DFT results

Formula, Space group, System, Method, Cell volume per atom [Å^3/atom], observed
tetragonal copper dialuminide, "I4/mmm, no. 139", -, rVV10, 14.7, CuAl2 (I4/mcm): volume = 14.96 Å³/atom (diffraction)
trigonal ordered W0.25Mo0.75S1.75Te0.25, "P3m1, no. 156", +2% biaxial strain in the (0001) plane, PBE+D3(BJ), 18.7, -
tetragonal Al2NP, "P-4m2, no. 115", -, DFT-r2SCAN, 14.8, -
trigonal LiAg2H6, "P321, no. 150", +3% biaxial strain in the (10-10) plane, DFT-PBEsol, 9.3, -
trigonal WMo2S6, "P3m1, no. 156", -1% uniaxial strain along [11-20], PBE+D3(BJ), 17.1, -
TaVC2, P-6m2, +1% uniaxial strain along [0001], DFT-PBE, 10.2, -
trigonal lanthanum yttrium oxide, "P3m1, no. 156", -, WC, 14.7, -
orthorhombic ordered Cs0.75Rb0.25Cl, "Cmmm, no. 65", Cmmm order with 42% unlike pairs, PET-OMat-S (machine-learned potential), 36.0, -
tetragonal MgLa2O4, "I4/mmm, no. 139", +1.6% biaxial strain in the (001) plane, DFT-PBEsol, 13.6, -
tetragonal ordered Sc0.25Ga0.5Al0.25N, "P-42m, no. 111", at 12 GPa, SevenNet-0 (machine-learned potential), 11.4, -
cubic lead titanium oxide, "Pm-3m, no. 221", -, DFT-r2SCAN, 12.2, "PbTiO3 (P4mm): volume = 12.66 Å³/atom (90 K, diffraction)"
trigonal ZrTi2N3, "P-3m1, no. 164", -, DFT-PBE, 10.4, -
monoclinic Mn2OF5, "Pc, no. 7", -, PBE+U, 12.7, -
α-quartz GeO2, P3221, -, DFT-r2SCAN, 13.6, "volume = 13.54 Å³/atom (298 K, diffraction)"
monoclinic GeSi2N4, "Pm, no. 6", -, GFN1-xTB (tight binding), 11.8, -
CaMn2Ge2, I4/mmm, -, DFT-PBE, 17.6, volume = 18.92 Å³/atom (diffraction)